Simulation summary

formula & space group & case & method & remark & volume per atom [A^3/atom] & experiment \\
\hline
Zr$_2$AlN MAX phase & - & biaxially strained by +1.6% in the (0001) plane & DFT-PBEsol & - & 16.4 & - \\
ordered Hf$_{1.5}$Ti$_{1.5}$N$_2$O$_3$ & #8 & biaxially strained by -1.2% in the (001) plane & DFT-r2SCAN & - & 12.5 & - \\
barium iron oxide Ba$_3$Fe$_2$O$_6$ & #139 & - & PET-OMat-S (machine-learned potential) & - & 16.3 & - \\
yttrium scandium phosphide YScP$_2$ & #123 & - & MACE-MPA-0 (machine-learned potential) & - & 21.0 & - \\
tin lanthanum tantalum oxide Sn$_2$LaTaO$_6$ & #148 & - & DFT-PBE & - & 15.8 & - \\
ordered Rb$_{0.5}$Na$_{0.5}$BiO$_2$ & #5 & - & PBE+D4 & doubtful: it relaxed to a cell whose proportions differ from the given one's by over 8% & 19.7 & - \\
zinc-blende ZnSe & #216 & - & PET-MAD-S 1.6+D3(BJ) (machine-learned potential) & - & 22.3 & volume 22.76 Å³/atom (diffraction) \\
indium aluminum phosphide In$_2$AlP$_3$ & #156 & - & PBE+D3 & - & 24.4 & - \\
ScCuMn2S4 & P4/mmm & - & MACE-MPA-0 (machine-learned potential) & - & 16.4 & - \\
PdPtP & P-62m & - & DFT-PBEsol & - & 14.5 & - \\
6H-SiC & P63mc & - & Vashishta (force field) & - & 10.3 & volume 10.36 Å³/atom (6-layer polytype, diffraction) \\
Ga$_3$PAs$_2$ & #9 & - & DFT-PBEsol & - & 21.8 & - \\
potassium tantalum chloride K$_2$TaCl$_6$ & #225 & [110] axis strained uniaxially by +2% & DFT-PBEsol & - & 25.9 & unstrained K2TaCl6 (Fm-3m): volume 27.72 Å³/atom (293 K, diffraction) \\
calcium tin zinc oxide CaSn$_2$ZnO$_4$ & #99 & 2 GPa & rVV10 & - & 15.2 & - \\
NaCl-type MgSe & - & - & PET-OMAD-S (machine-learned potential) & - & 20.2 & - \\
SrZrO3 & Amm2 & - & rigid-ion Morse (force field) & doubtful & 14.4 & SrZrO3 (Pnma): volume 13.79 Å³/atom (diffraction) \\
Na12In2CuAgO8 & Amm2 & - & DFT-r2SCAN & - & 17.7 & - \\
tantalum niobium nitride Ta$_2$NbN$_3$ & #143 & [11$\bar{2}$0] axis strained uniaxially by -0.8% & DFT-r2SCAN & - & 11.4 & - \\
LiCd$_5$O$_3$F$_5$ & #160 & biaxially strained by -1% in the (0001) plane & SevenNet-l3i5+D3(BJ) (machine-learned potential) & - & 15.2 & - \\
ZrSe2 & Pca21 & - & GFN1-xTB (tight binding) & - & 22.9 & - \\
InAlPAs & P3m1 & - & DFT (LDA) & - & 23.4 & - \\
GeC$_7$ & #215 & biaxially strained by +1% in the (001) plane & PET-MAD-S 1.6+D3(BJ) (machine-learned potential) & - & 7.2 & - \\
ruthenium oxide RuO$_2$ & #205 & 3 GPa & PET-OMAD-S (machine-learned potential) & - & 9.2 & RuO2 (P42/mnm) at ambient pressure: volume 10.46 Å³/atom (diffraction) \\
AlZrCN & #123 & biaxially strained by +0.75% in the (001) plane & PET-OMAD-S (machine-learned potential) & - & 11.2 & - \\
lead titanium tin oxide PbTi$_2$SnO$_6$ & #123 & 1.5 GPa & DFT-r2SCAN & - & 12.0 & - \\
rock-salt MgS & #225 & - & DFT-PBEsol & - & 17.4 & volume 17.61 Å³/atom (diffraction) \\
tungsten ruthenium iridium oxide WRu$_2$IrO$_8$ & #44 & 10 GPa & DFT-PBEsol & - & 10.3 & - \\
ZrWC2 & Pmm2 & - & DFT-r2SCAN & - & 11.9 & - \\
RbNiCl3 & P63/mmc & -3% biaxial strain in the (0001) plane & DFT-PBEsol & - & 22.6 & unstrained RbNiCl3 (P63/mmc): volume 24.74 Å³/atom (diffraction) \\
manganese cobalt tin oxide MnCoSn$_2$O$_6$ & #146 & - & DFT-PBE & not the ground state & 11.9 & - \\
gallium sulfide GaS & #166 & - & r²SCAN+D3(BJ) & - & 21.7 & GaS (P63/mmc): volume 21.57 Å³/atom (diffraction) \\
Li3NbS4 & P-43m & - & DFT-r2SCAN & - & 27.8 & - \\